## tetragonal ordered In0.8Al0.2P (I-4, #82)
hybrid DFT (HSE06) results
computed least direct gap: 1.87 eV
expt.: In0.8Al0.2P (P63mc): band gap 1.8 eV (nanostructure, 300 K, broad cathodoluminescence peak assigned to the shell)

## monoclinic HB3O5 (P21, #4)
hybrid DFT (HSE06) results
computed least direct gap: 9.83 eV

## monoclinic Mn3Ca2O8 (C2/m, #12)
r2SCAN+U results
computed least direct gap: 2.15 eV

## rhombohedral MoYSe3 (R32, #155)
r2SCAN+rVV10 results
computed least direct gap: 1.22 eV

## Pd2S3 (Pmmn)
hybrid DFT (HSE06) results
computed least direct gap: 1.19 eV

## monoclinic ZnTc2Si3 (C2, #5)
hybrid DFT (HSE06) results
computed least direct gap: 1.43 eV

## tetragonal AgTlSe (P4/nmm, #129)
DFT (r2SCAN) results
computed least direct gap: 1.04 eV

## monoclinic Ti2MgO5 (C2/m, #12), without spin polarization
r2SCAN+U results
computed least direct gap: 3.04 eV
expt.: Ti2MgO5 (Cmcm): band gap 3.6 eV (298 K)